Calculated properties

| crystal | space group | system | functional | remark | E_f [eV/atom] | experiment |
|---|---|---|---|---|---|---|
| antifluorite magnesium silicide | - | - | DFT-r2SCAN | doubtful: it includes the strain energy of another functional's geometry | -0.20 | formation enthalpy = -67 kJ/mol |
| hexagonal MnFeSb (manganese iron antimonide) | P-62m | - | revTPSS | doubtful: it includes the strain energy of another functional's geometry | 0.12 | - |
| Mo4S4SeTe3 | P3m1 | - | PBE+D3(BJ) | - | -0.63 | - |
| Ta2NbCN2 | Amm2 | - | DFT-PBEsol | doubtful: it includes the strain energy of another functional's geometry | -1.17 | - |
| cubic CdHg3Te4 (cadmium mercury telluride) | P-43m | - | MACE-MPA-0 (machine-learned potential) | - | -0.27 | - |
| orthorhombic Si2CGe | Pmn21 | - | DFT-r2SCAN | doubtful: it includes the strain energy of another functional's geometry | 0.27 | - |
| cadmium gallate spinel | - | - | TPSS | doubtful: it includes the strain energy of another functional's geometry | -1.70 | formation enthalpy = -324.1 kcal/mol (298 K) |
| cubic NiCuSi (nickel copper silicide) | F-43m | - | DFT-r2SCAN | doubtful: it includes the strain energy of another functional's geometry | -0.08 | - |
| Sn2GeSiO8 | C2/m | - | MACE-MPA-0 (machine-learned potential) | - | -1.97 | - |
| rhombohedral B2NP | R3m | - | PET-OMat-S (machine-learned potential) | - | -0.31 | - |
| orthorhombic Hf2TaNb2N5 (hafnium tantalum niobium nitride) | Imm2 | - | DFT (LDA) | doubtful: it includes the strain energy of another functional's geometry | -1.95 | - |
| BiSbI6 | - | 2D sheet | DFT-PBE | - | -0.58 | - |
| MoReSe4 | Cm | sheet, 1 layer | PBE+D3(BJ) | - | -0.29 | - |
| monoclinic Li2TaNbO6 (lithium tantalum niobium oxide) | C2 | - | DFT-PBEsol | - | -2.68 | - |
| tetragonal RuNiAl2 intermetallic | P4/mmm | - | DFT-PBE | - | -0.69 | - |
| rhombohedral GeBiSbTe4 | R3m | - | r²SCAN+rVV10 | doubtful: it includes the strain energy of another functional's geometry | -0.14 | - |
| monoclinic hafnium silicate (HfSiO4) | P21 | - | PW91 | doubtful: it includes the strain energy of another functional's geometry | -3.12 | HfSiO4 (I41/amd): formation enthalpy = -2050 kJ/mol (powder, 298 K, drop solution calorimetry) |
| tetragonal MnCo2Pd intermetallic | P4mm | - | DFT-PBE | - | 0.02 | - |
| Cs2SiSe3 | C2/m | - | DFT-r2SCAN | doubtful: it includes the strain energy of another functional's geometry | -1.18 | - |
| ilmenite-type magnesium metagermanate | - | - | revPBE+D3 | - | -2.16 | MgGeO3 (phase not stated): formation enthalpy = -1208.3 kJ/mol, or -2.5046 eV/atom (298 K) |
| Fe2PBr | P4mm | sheet, 1 layer | DFT (LDA) | doubtful: it includes the strain energy of another functional's geometry | 0.00 | - |
| monoclinic TaTiGe2Si2 | C2 | - | DFT-PBEsol | - | -0.50 | - |
| monoclinic Cd3Br5Cl | Cm | - | PBEsol+D3(BJ) | doubtful: it includes the strain energy of another functional's geometry | -1.10 | - |
| monoclinic Si3GeC2 | Cc | - | PET-OMat-S (machine-learned potential) | - | 0.11 | - |
| rhombohedral CuNbO3 (copper niobium oxide) | R-3c | - | DFT-PBE | doubtful: it includes the strain energy of another functional's geometry | -1.86 | - |
| beta-PbLi | Pm-3m | - | PET-OMat-S (machine-learned potential) | - | -0.29 | formation enthalpy = -61.2 kJ/mol, or -0.317 eV/atom (β-brass type, 298 K) |
| tetragonal Ni2CuZn3 intermetallic | P4/mmm | - | DFT-PBEsol | - | -0.21 | - |
| wurtzite cadmium selenide | P63mc | - | PBE+D4 | - | -0.55 | formation enthalpy = -136 kJ/mol, or -0.705 eV/atom (hexagonal) |
| Ge2AsP | - | sheet | DFT-PBE | - | -0.03 | - |
| rhombohedral GeSb2Se4 | R3m | 2D sheet, 1 ML | DFT (LDA) | - | -0.17 | - |
| monoclinic Sn2Hf2S3Se5 | Pm | - | PBE+D3(BJ) | - | -0.89 | - |
| monoclinic MoW2S3Se3 | Cm | 2D sheet, 1 ML | r²SCAN+rVV10 | doubtful: it includes the strain energy of another functional's geometry | -0.75 | - |